DFT results

When CsLiZnF6 in P312 is calculated with DFT-HSE06 (remark: without LO-TO splitting), the highest zone-center phonon frequency is 470 cm-1.

When BeO2 in Pa-3 is calculated with DFT-PBEsol (remark: without LO-TO splitting), the highest zone-center phonon frequency is 939 cm-1.

We ran HSE06+D3(BJ) on TaVCSe2 in P3m1 (in the TaNbCSe2 lattice) (remark: without LO-TO splitting) and found that its highest zone-center phonon frequency is 566 cm-1.

When ZnWSe4 in C2/c (at p = 1.5 GPa) is calculated with rVV10 (remark: without LO-TO splitting), the highest zone-center phonon frequency is 260 cm-1.

When Ga2SeTe2 in Imm2 (+2% (001) biaxial strain) is calculated with DFT-r2SCAN (remark: without LO-TO splitting), the highest zone-center phonon frequency is 260 cm-1.

When MgSiO3 ilmenite is calculated with DFT-PBEsol (remark: without LO-TO splitting), the highest zone-center phonon frequency is 776 cm-1. When it is measured, the highest zone-centre phonon is 802 cm⁻¹ (powder, 293 K, Raman spectroscopy).

We ran DFT-PBEsol on CoAsS in P213 (remark: without LO-TO splitting) and found that its highest zone-center phonon frequency is 393 cm-1.

We ran HISS on Na2SnGeCl6 in R3 (remark: without LO-TO splitting) and found that its highest zone-center phonon frequency is 309 cm-1.